| crystal | symmetry | system | measured | method | result |
|---|---|---|---|---|---|
| Sn₂Pt₂Gd | P4/nmm, No. 129 | - | - | PBE+U | largest atomic spin magnetic moment 6.940 μB |
| Sc₃InZn₂O₈ | R3̄m, No. 166 | - | - | MACE-MPA-0 (machine-learned potential) | VRH shear modulus G 64.08 GPa; aggregate Young's modulus Y (VRH) 168.2 GPa; elastic constant C11 251.6 GPa; elastic constant C12 109.5 GPa; elastic constant C13 95.03 GPa; elastic constant C33 243.9 GPa |
| IrMn₄Li₇O₁₂ | C2, No. 5 | - | - | r2SCAN meta-GGA | total magnetic moment per atom 0.6 μB per atom |
| V₂Si₃C₅ | P3m1, No. 156 | - | - | DFT (PBEsol) | V/N 11 A^3/atom |
| MgHg5S3Se3 | P3m1 | - | - | PET-MAD-S 1.6 (machine-learned potential) | lowest zone-center optical phonon frequency (negative if imaginary) 16.31 cm-1 |
| Ga₂NSb | P3m1, No. 156 | at 5 GPa | - | WC | calculated band gap 0.0 eV |
| CrAgSSe | R3m, No. 160 | - | - | MACE-MPA-0 (machine-learned potential) | bulk elastic modulus 69 GPa |
| Zn₅MnO₆ | P3m1, No. 156 | [112̄0] axis strained uniaxially by -1.5% | - | DFT (PBE) | density of states within about 0.4 eV of the Fermi energy 0.058 states/eV per atom; electron spin polarization in an energy window around E_F 66.80 %; largest atomic spin magnetic moment 4.316 μB; strain energy per atom 0.995 meV per atom; stress along the uniaxial loading direction (positive for tension) -1.586 GPa |
| quartz-type boron orthophosphate | - | - | - | DFT (PBE) | E_form -2.3 eV/atom |
| NiCoHfSi₂ | I4̄m2, No. 119 | - | - | DFT (PBEsol) | density of states within about 0.2 eV of the Fermi energy 0.749 states/eV per atom |
| NbHf | P2₁/m, No. 11 | - | - | vdW-DF | V/N 21 A^3/atom |
| ordered In₀.₂Ga₀.₈P₀.₈Sb₀.₂ | R3m, No. 160 | [0001] axis strained uniaxially by +0.5% | - | DFT (PBEsol) | mean transverse strain ε_trans -0.083 % |
| VBiMnO₅ | P1̄, No. 2 | - | - | PBE+U | total magnetic moment per atom 0.6 μB per atom |
| W6RuPt | P4/mmm | - | - | BLYP | density of states within about 0.2 eV of the Fermi energy 1.010 states/eV per atom |
| ordered Sn₀.₅Ge₀.₅Si₂As₄ | Pm, No. 6 | - | - | DFT (PBE) | crystal density 4.149 g/cc; average nearest-neighbor distance 2.435 Å; lattice constant a 10.16 Å; lattice constant b 3.811 Å; lattice constant c 10.38 Å; interaxial angle β in the conventional cell 116.0 ° |
| Na4CuPdF8 | P-1 | +1.6% biaxial strain in the (100) plane | - | HSE06 hybrid DFT | calculated band gap 3.4 eV |
| wurtzite zinc monoxide | P6₃mc, No. 186 | - | band gap 3.4 eV (298 K) | HSE06@PBE | calculated minimum direct band gap 2.680 eV |
| Ag2ZnO4 | I41/amd | - | - | MACE-MPA-0 (machine-learned potential) | E_form -0.5 eV/atom |
| CuInO₂ (copper indium oxide) | P4mm, No. 99 | - | CuInO2 (R-3m): volume 13.60 Å³/atom (diffraction) | PBE+D3(BJ) | V/N 12 A^3/atom |
| NbNaN₂ | R3̄m, No. 166 | (0001) biaxial strain, ε_∥ = +3%, ε_⊥ = 0 | - | WC | calculated band gap 1.1 eV |
| Ir₄ScLiO₈ | F4̄3m, No. 216 | - | - | DFT (PBE) | calculated minimum direct band gap 1.365 eV |
| FeCo | Pm3̄m, No. 221 | - | - | DFT (PBEsol) | electron spin polarization in an energy window around E_F -64.67 %; VRH shear modulus G 99.07 GPa; aggregate Young's modulus Y (VRH) 257.9 GPa; elastic constant C11 292.0 GPa; elastic constant C12 179.0 GPa; elastic constant C44 144.3 GPa |
| ordered In₀.₇₅Ga₀.₂₅Se | P3m1, No. 156 | - | - | DFT-LDA | V/N 27 A^3/atom |
| BaZnOS (barium zinc oxysulfide) | Cmcm, No. 63 | [100] axis strained uniaxially by -3% | unstrained BaZnOS (Cmcm): volume 19.47 Å³/atom (240 K, diffraction) | r²SCAN+D3(BJ)-ATM | V/N 19 A^3/atom |